Simulation summary

## Mn3YBa2O7 (space group Pmmm)
DFT (r2SCAN) results
net moment: 0.99 μB/atom

## Rb2Ag4Mn2O5 (space group P21/c)
DFT (r2SCAN) results
net moment: 0.00 μB/atom

## CrAg2CaF7 (space group Ima2)
PBE+U results
net moment: 0.27 μB/atom

## MgV6As3P (space group P-6m2)
DFT (PBE) results
net moment: 0.00 μB/atom

## WVO5 (space group Amm2)
DFT (r2SCAN) results
net moment: 0.13 μB/atom

## L10 FePt (space group P4/mmm), -1.6% biaxial strain in the (001) plane
DFT-LDA results
net moment: 1.56 μB/atom
lab value: unstrained FePt (P4/mmm): net moment = 1.7 μB/atom

## MnNd2O4 (space group I4/mmm), fixed Nd2CuO4 cell
DFT (PBE) results
net moment: 1.35 μB/atom

## TiFeInO4 (space group Imma)
PBE+U results
net moment: 0.00 μB/atom